Benchmark for CsAs3O8 (C2/c)

Volume
- calculated, r2SCAN+rVV10: 14.5 Å³/atom
- calculated, r²SCAN: 14.74 Å³/atom
- calculated, HSE: 14.78 Å³/atom
- measured: 14.53 Å³/atom (293 K, diffraction)